| compound | space group | case | theory | remark | result | measured |
|---|---|---|---|---|---|---|
| MgZnZr2O6 | R3 | - | PBE | - | conduction-band effective mass 0.61 m_e | - |
| PtS₄Ti | P2/m | under 1.5 GPa pressure | PBE+D3(BJ) | - | wavenumber of the lowest-lying optical phonon at the Brillouin zone centre (negative if imaginary) -200.1 cm-1 | - |
| Al₃GaSb₄ | P-43m | under 3 GPa pressure | PBE | - | a 6.115 Å; mass density 4.630 g cm⁻³; mean NN distance 2.647 Å; distance from antimony to the closest atom in its first coordination shell 2.646 Å; maximum distance from Sb to its first-shell neighbors 2.649 Å; volume change -5.319 % | - |
| GeO₆PbTi₂ | I4mm | under biaxial strain of -3% in the (001) plane | PBE | - | calculated direct band gap 2.635 eV | - |
| Fe3Ni4 | C2/m | -2% biaxial strain in the (100) plane | EAM (force field) | - | mean atomic volume 10 Å3/atom | - |
| C₃N₅Nb₆Zr₂ | P3m1 | (0001)-plane biaxial strain: +3%, cell clamped out of plane | PBE | doubtful | strain-induced change in total energy 33.84 meV atom⁻¹ | - |
| SnSb2O6 | R3 | - | MACE-MPA-0+D3(BJ) (machine-learned potential) | - | ΔEf -1.5 eV atom⁻¹ | - |
| Co₆NbTa | P4/mmm | uniaxially strained by +4.5% along [001] | WC | - | electronic DOS in a window of about ±0.2 eV centered on the Fermi energy 1.067 states/eV per atom | - |
| InGaAlP3 | Cm | - | r2SCAN | - | a 13.14 Å; lattice constant b 3.957 Å; lattice constant c 5.612 Å; mass density 3.832 g cm⁻³; mean NN distance 2.390 Å; angle β between the conventional lattice vectors a and c 115.3 deg | - |
| AuPd₄Zn₂Zr | R-3m | under 5 GPa pressure | PBE | - | volume change -3.276 % | - |
| Ti5MoN6 | C2/m | -1.2% uniaxial strain along [001] | r2SCAN | - | a 9.534 Å; lattice constant b 4.261 Å; lattice constant c 5.948 Å; mass density 6.067 g cm⁻³; mean NN distance 2.093 Å; distance from molybdenum to the closest atom in its first coordination shell 2.131 Å | - |
| β-N₄Si₃ | - | uniaxially strained by +0.8% along [0001] | GFN1-xTB (tight binding) | - | mh* (harmonic average over directions) 1.685 m_e; strain-induced change in total energy 0.720 meV atom⁻¹; uniaxial stress σ (positive in tension) 2.534 GPa | - |
| PtNi3Cu2Al4 | P3m1 | +1% biaxial strain in the (10-10) plane, other dimensions held | PBEsol | - | mean NN distance 2.405 Å; distance from platinum to the closest atom in its first coordination shell 2.537 Å; maximum distance from Pt to its first-shell neighbors 2.791 Å | - |
| AgCl₆CrCs₂ | P-3m1 | - | LDA | - | mh* (harmonic average over directions) 3.238 m_e; largest atomic spin magnetic moment 2.709 Bohr magnetons | - |
| GeS | - | sheet | PBE+SOC | - | E_vac − E_CBM 3.4 eV | - |
| Al₂B₃P₅ | R3m | - | LDA | doubtful: it includes the strain energy of another functional's geometry | ΔEf -0.3 eV atom⁻¹ | - |
| Sr2HgP2 | Ibam | - | PET-OMat-S (machine-learned potential) | - | modulus of rigidity (Hill average) 18.68 GPa; Young's modulus E in the Hill approximation 49.31 GPa | - |
| GeO₄Si | Ima2 | under 1.5 GPa pressure | PBE | - | mass density 2.710 g cm⁻³; mean NN distance 1.661 Å; distance from germanium to the closest atom in its first coordination shell 1.727 Å; maximum distance from Ge to its first-shell neighbors 1.753 Å; volume change -19.71 % | - |
| HfNb₃Si₄ | Pm | - | PBE | - | a 5.100 Å; lattice constant b 3.767 Å; lattice constant c 6.636 Å; mass density 7.419 g cm⁻³; mean NN distance 2.531 Å; angle β between the conventional lattice vectors a and c 90.53 deg | - |
| S₅TaV | I4mm | under 2 GPa pressure | SevenNet-l3i5 (machine-learned potential) | - | mean atomic volume 31 Å3/atom | - |
| MnSe₂ | Fd-3m | lattice fixed to that of MnS₂ | PBE+rVV10L | - | net magnetic moment μ 0.9 μ_B/atom | MnSe2 (P-3m1): saturation moment per atom 1.3 μB (monolayer, film, approximate, MBE-grown on GaSe-seeded GaAs) |
| Ba₃O₉Ti₂Zr | Cmmm | uniaxially strained by +0.8% along [100] | rigid-ion Morse (force field) | - | mean atomic volume 14 Å3/atom | - |
| HfRh3 | Pm-3m | at 12 GPa | RPBE | - | mean atomic volume 15 Å3/atom | HfRh3 (Pm-3m) at ambient pressure: volume 14.96 Å³/atom (diffraction) |
| CuNiRh | Fmm2 | - | LDA | - | electronic DOS in a window of about ±0.2 eV centered on the Fermi energy 1.467 states/eV per atom; ⟨vF⟩ 2.554 10⁵ m/s; near-EF spin polarization -31.33 %; largest atomic spin magnetic moment 0.551 Bohr magnetons | - |